crystal; symmetry; method; volume [Å³/atom]; observed
tetragonal MgSr2TeO6; -; r2SCAN; 12.4; -
Cu4AgNa3O8; Pmm2; r2SCAN+U; 12.9; -
Al2Fe3Gd; P6/mmm; r2SCAN; 15.8; -
Y2BC; C2/m; vdW-DF3-opt2; 18.4; -
CsCuZnTe2; I-4m2; r2SCAN; 30.1; -
BaSbAs; P2_1/m; r2SCAN+rVV10; 32.2; -
indium sulfide (In2S3); R-3m; r2SCAN+rVV10; 22.4; In2S3 (R-3c): volume 21.83 Å³/atom (diffraction)
Ba4SrFeOs2O12; R-3m; r2SCAN+U; 14.4; -
WAuCuTe4; P-42c; r2SCAN; 30.4; -
LuNa2S2; P-3m1; vdW-DF-cx; 25.5; -
SnCdK2; Cmcm; r2SCAN; 37.8; -
Mg2In4Se3S5; R3m; r2SCAN+rVV10; 23.5; -
SnRb2Br2F2; Pnma; r2SCAN+rVV10; 28.2; -
LiFe2V3O8; P4332; r2SCAN+U; 10.3; -
Sc5Si2S3; Cmmm; r2SCAN; 17.9; -
FeNiB2; Amm2; r2SCAN; 8.0; -
ZrRaS3; Pnma; r2SCAN+rVV10; 25.5; -
SnZrO4; Pmmm; r2SCAN; 12.5; -
IrSc3Se3; Pm-3m; r2SCAN; 22.2; -
VHfF6; Fm-3m; PBE0; 17.0; volume 16.25 Å³/atom (diffraction)
Re3WC2; P3m1; r2SCAN; 11.7; -
ScAsS; P3m1; r2SCAN; 21.2; -
ZnGdPO; R-3m; r2SCAN; 17.0; -
CuHfSi; Pnma; PBEsol; 14.8; -
Sc5As4Te; Immm; r2SCAN; 21.5; -
Be2Nb2ZrGe2; Immm; PBEsol; 14.5; -
In2Ca5Sb2P4; Pbam; r2SCAN; 25.7; -
ordered WBSe2.75S0.25; P-3m1; r2SCAN+rVV10; 18.9; -
Bi8SnSe; R3m; r2SCAN+rVV10; 33.9; -
ordered Mg0.8Hg0.2S; R3m; HSE06; 23.3; -
Cs2TeSe2; Cmc2_1; r2SCAN+rVV10; 38.5; -
NaFeAlH6; P42/mmc; r2SCAN+rVV10; 8.3; -